formula & symmetry & method & remark & formation energy [eV per atom] & measured \\
\hline
KGaSe2 & I4/mcm, No. 140 & MS-PBEl & doubtful: it includes the strain energy of another functional's geometry & -0.9 & - \\
PtNi3S6 & R3 & PBEsol & - & -0.4 & - \\
KInCl4 & I-4, No. 82 & r2SCAN & - & -1.6 & - \\
La2InCd & P4/mmm & r2SCAN+D4 & - & -0.5 & - \\
InGaS2 & P2_1/m, No. 11 & LDA & - & -0.5 & - \\
Sc4InGeC2 & P-6m2, No. 187 & r2SCAN & - & -0.8 & - \\
Cu2TlGaSe4 & I-42m, No. 121 & MACE-MPA-0+D3(BJ) (machine-learned potential) & - & -0.3 & - \\
Mo2N & P-31m & HSE06 & doubtful: it includes the strain energy of another functional's geometry & -0.2 & Mo2N (I41/amd): formation enthalpy = -69.61 kJ/mol, or -0.2405 eV/atom (powder, 298 K, combustion calorimetry) \\
BaVNiP2 & I-4m2, No. 119 & TM & doubtful: it includes the strain energy of another functional's geometry & -0.9 & - \\
CdZn3S4 & P-4m2, No. 115 & PBEsol & - & -0.8 & - \\
LaTaNbPt2 & I-4m2, No. 119 & PBEsol & - & -0.4 & - \\
InSbS2Se & P2_1/m, No. 11 & rVV10 & - & -0.4 & - \\
Ag4CaAs2 & R-3m, No. 166 & vdW-DF-cx & doubtful: it includes the strain energy of another functional's geometry & -0.3 & - \\
CaMgO2 (calcium magnesium oxide) & P4/nmm, No. 129 & r2SCAN & - & -2.8 & - \\
BaNbSbO6 & Cm, No. 8 & optB86b-vdW & - & -2.5 & - \\
AuP2 & P21/c & AM05 & doubtful: it includes the strain energy of another functional's geometry & -0.1 & - \\
TiCoSi & P-62m, No. 189 & PBEsol & - & -0.9 & - \\
YZnNS & R-3m & HSE06+D3(BJ) & - & -1.1 & - \\
AgCoP & F-43m, No. 216 & PBEsol & - & 0.1 & - \\
Ba3MgAg2 & P4/mmm, No. 123 & PBEsol & - & -0.1 & - \\
Al3B4N7 & R3m & PET-OMat-S (machine-learned potential) & - & -1.0 & - \\
Li4OCl2 & I4/mmm & PBEsol & - & -1.9 & - \\
TiRuGe & P6_3/mmc, No. 194 & SCAN+rVV10 & - & -0.7 & - \\
NaLi3Sr2Te4 & Cm, No. 8 & PET-MAD-S 1.6 (machine-learned potential) & - & -1.5 & - \\
MoSi2C3 & P3m1, No. 156 & PET-OMat-S (machine-learned potential) & - & 0.1 & - \\
Ge4S7Te & R3m, No. 160 & PET-MAD-S 1.6 (machine-learned potential) & - & -0.2 & - \\
gurimite (barium orthovanadate) & - & r2SCAN & - & -3.1 & - \\
VNbAs2P2 & Cm, No. 8 & LDA & doubtful: it includes the strain energy of another functional's geometry & -0.6 & - \\
Li3LuSc2Te6 & P-31m, No. 162 & MACE-MPA-0 (machine-learned potential) & - & -1.2 & - \\
CsRb2AsF6 & R3, No. 146 & HSE06 & - & -2.6 & - \\
MgSiPAs & I2_12_12_1, No. 24 & optB88-vdW & doubtful: it includes the strain energy of another functional's geometry & -0.4 & - \\
Hf2VNbN4 & P3m1, No. 156 & rev-vdW-DF2 & doubtful: it includes the strain energy of another functional's geometry & -1.6 & - \\